Simulation summary

[HSE] nickel orthogermanate (Fd-3m): magnetization M = 0.00 Bohr magnetons per atom
[r²SCAN+U] Er2Cu(SO4)2(TeO3)2 (P-1) (remark: 4f moments left out): magnetization M = 0.00 Bohr magnetons per atom
[r²SCAN] Nb2CoB2 (Immm): magnetization M = 0.00 Bohr magnetons per atom
[r²SCAN] ReNi (P4/mmm) (remark: the magnetic order is undecided): magnetization M = 0.14 Bohr magnetons per atom
[r²SCANh] ZrSn2Se4 (Pbam): magnetization M = 0.00 Bohr magnetons per atom
[r²SCAN] Cd2MnTe3 (P3m1): magnetization M = 0.00 Bohr magnetons per atom
[HSE] Lu2Mn2O7 (Fd-3m): magnetization M = 0.55 Bohr magnetons per atom [experiment: saturation moment per atom = 0.4727 μB (powder, 5 K, magnetization versus field)]
[r²SCAN] Mn3Os5 (Cmmm): magnetization M = 0.13 Bohr magnetons per atom
[r²SCAN] NiAs-type scandium monotelluride (P63/mmc): magnetization M = 0.00 Bohr magnetons per atom
[r²SCAN] MnZnGe (P4/nmm) (remark: the magnetic order is undecided): magnetization M = 1.09 Bohr magnetons per atom
[r²SCAN] Mg2Al2Se4S (P-3m1): magnetization M = 0.00 Bohr magnetons per atom
[GGA-PBEsol] HfVGe (I4/mmm): magnetization M = 0.00 Bohr magnetons per atom
[r²SCAN] NaCl-type gallium monophosphide: magnetization M = 0.00 Bohr magnetons per atom
[HSE] hexagonal ErGaO3 (remark: 4f moments left out): magnetization M = 0.00 Bohr magnetons per atom
[r²SCAN+rVV10] α-aluminum(III) oxide: magnetization M = 0.00 Bohr magnetons per atom
[r²SCAN] GaGeO3 (P-31m): magnetization M = 0.00 Bohr magnetons per atom
[r²SCAN] NaGe3P3 (Pmc21): magnetization M = 0.00 Bohr magnetons per atom
[vdW-DF3-opt2] AuAsS (P21/c): magnetization M = 0.00 Bohr magnetons per atom
[r²SCAN] CoAl3O6 (R3): magnetization M = 0.00 Bohr magnetons per atom
[r²SCAN+rVV10] CeMgPt (P-62m) (remark: the magnetic order is undecided): magnetization M = 0.40 Bohr magnetons per atom
[r²SCAN+U] Co2Mn3O8 (Pmn21): magnetization M = 0.23 Bohr magnetons per atom
[r²SCAN] Cu2InGaTe4 (I-4): magnetization M = 0.00 Bohr magnetons per atom
[r²SCAN+rVV10] Zn2HfO4 (C2/m): magnetization M = 0.00 Bohr magnetons per atom
[r²SCAN+rVV10] Ca5P8 (C2/m): magnetization M = 0.00 Bohr magnetons per atom